Simulation summary

rhombohedral MgSO4 (No. 167), non-spin-polarized
functional: DFT-r2SCAN
atomic volume: 12.1 Å³ per atom
observed: MgSO4 (Pnma): volume = 11.35 Å³/atom (293 K, diffraction)